Calculated properties

Sb2SeTe2 (R3m) | HSE06@PBE | calculated minimum direct energy gap: 0.328 eV; vs experimental value: Sb2SeTe2 (alloy, R-3m): band gap = 0.38 eV (4.2 K, infrared transmission)
Ti4Al2CO (P-3m1) | DFT (PBEsol) | E_form: -1.2 eV per atom
In3AlP3As (R3m) | DFT (PBE) | harmonic average of the effective mass of holes over crystal directions: 0.160 m_0
MnFe2CoNi8 (P4/mmm), -4.5% uniaxial strain along [001] | PET-OMat-S (machine-learned potential) | strain energy: 10.30 meV atom⁻¹ | axial stress under uniaxial loading (tensile positive): -6.201 GPa
BaSrTi2O6 (Pm), +0.8% biaxial strain in the (100) plane | MACE-MPA-0 (machine-learned potential) | cell volume per atom: 13 A^3/atom
K2TlCrF6 (Fm-3m) | DFT (PBE) | net magnetization: 0.3 μB/atom
TlInClBr (P4mm) | MACE-MPA-0 (machine-learned potential) (remark: without LO-TO splitting) | maximum zone-center phonon frequency (no LO-TO splitting): 123 1/cm
CsZnAs3O6 (R3) | r2SCAN meta-GGA (remark: doubtful) | average distance from the Zn site to its 3 nearest neighbors: 1.924 angstrom
MnPbS2 (C2/m) | DFT-LDA | net magnetization: 0.0 μB/atom
InBPAs (P3m1), +1.6% biaxial strain in the (10-10) plane | PET-OMAD-S (machine-learned potential) | cell volume per atom: 19 A^3/atom
ordered Ga0.5Al0.5Sb (P3m1), +2% biaxial strain in the (11-20) plane, other dimensions held | MACE-MPA-0 (machine-learned potential) (remark: without LO-TO splitting) | maximum zone-center phonon frequency (no LO-TO splitting): 263 1/cm
PbS, two-dimensional structure | HSE06 hybrid DFT | calculated band gap: 2.2 eV
PdPt (Fd-3m) | EAM (force field) | cell volume per atom: 15 A^3/atom
CaCl2-type CaBr2 (Pnnm) | DFT (PBEsol) | ε(0): 8
HfTaNb2N4 (C2/m), -1% uniaxial strain along [100] | DFT (PBE) | cell volume per atom: 11 A^3/atom
Ru3Pt (Pmm2), -0.8% uniaxial strain along [010] | PET-OMat-S (machine-learned potential) | strain energy: 1.231 meV atom⁻¹ | axial stress under uniaxial loading (tensile positive): -3.409 GPa
TiS3 (P21/m) | DFT-LDA (remark: doubtful: the gap is so narrow that the bands may be crossed or inverted) | calculated band gap: 0.1 eV; vs experimental value: optical gap = 1.07 eV (at an unstated temperature, from the photocurrent's spectrum, on interconnected ribbons)
tetragonal GeO2 | r2SCAN meta-GGA | calculated minimum direct energy gap: 2.278 eV; vs experimental value: band gap = 4.68 eV (rutile, 10 K, optical absorption)
GeHfO4 (P-6m2) | r2SCAN meta-GGA | cell volume per atom: 25 A^3/atom; vs experimental value: GeHfO4 (I41/a): volume = 10.34 Å³/atom (diffraction)
VW2NbS8 (Pmm2) | DFT-LDA | electronic DOS in a window of about ±0.4 eV centered on the Fermi energy: 0.389 states/eV per atom
Lu2Si2O7 (P21/m) | r2SCAN meta-GGA (remark: without LO-TO splitting) | maximum zone-center phonon frequency (no LO-TO splitting): 1059 1/cm
ZrNb3Si4 (Pm) | PET-MAD-S 1.6 (machine-learned potential) (remark: without LO-TO splitting) | maximum zone-center phonon frequency (no LO-TO splitting): 451 1/cm
LaTaO4 (Cmc21), -3.6% biaxial strain in the (001) plane, other dimensions held | DFT (PBE) (remark: doubtful) | harmonic average of the effective mass of holes over crystal directions: 1.401 m_0
Mn6RuPtC2 (P4/mmm), on the lattice of Mn6RuPtN2 | DFT-LDA | electronic DOS in a window of about ±0.2 eV centered on the Fermi energy: 1.458 states/eV per atom | largest atomic spin magnetic moment: 0.000 Bohr magnetons
Cu2AlGaS4 (I-4) | r²SCAN+D4 | calculated minimum direct energy gap: 1.773 eV
ordered Hf0.5Zr0.5O2 (Cmmm), +0.8% uniaxial strain along [001] | DFT (PBEsol) | lattice parameter a: 6.809 angstrom | b: 6.824 angstrom | length of lattice vector c: 3.246 angstrom | density ρ: 7.348 g/cc | ⟨d_NN⟩: 2.082 angstrom | minimum first-shell distance around O: 2.072 angstrom
PtNi7Ge7Si (Cm), -1.6% biaxial strain in the (001) plane | r2SCAN meta-GGA | electronic DOS in a window of about ±0.4 eV centered on the Fermi energy: 0.281 states/eV per atom | strain energy: 4.378 meV atom⁻¹ | average in-plane normal stress (+ tensile, − compressive): -3.393 GPa
HCoSe2 (Cmcm), at 10 GPa | r2SCAN meta-GGA | cell volume per atom: 15 A^3/atom
CuAlO2 (P4mm) | DFT-LDA | electronic DOS in a window of about ±0.2 eV centered on the Fermi energy: 0.265 states/eV per atom | ⟨v_F⟩: 1.761 10⁵ m/s
NbO2, two-dimensional structure | DFT (PBE) | ⟨d_NN⟩: 2.082 angstrom | thickness d from the bottommost to the topmost atom: 2.355 angstrom | lattice parameter a: 2.975 angstrom | average distance from the O site to its 3 nearest neighbors: 2.082 angstrom
TiSnS4 (Imma) | PBE+rVV10L | E_form: -0.9 eV per atom
BaHg2P2 (P-3m1) | DFT (PBEsol) | density ρ: 8.020 g/cc | ⟨d_NN⟩: 2.734 angstrom | lattice parameter a: 4.393 angstrom | length of lattice vector c: 7.441 angstrom | average distance from the Hg site to its 4 nearest neighbors: 2.673 angstrom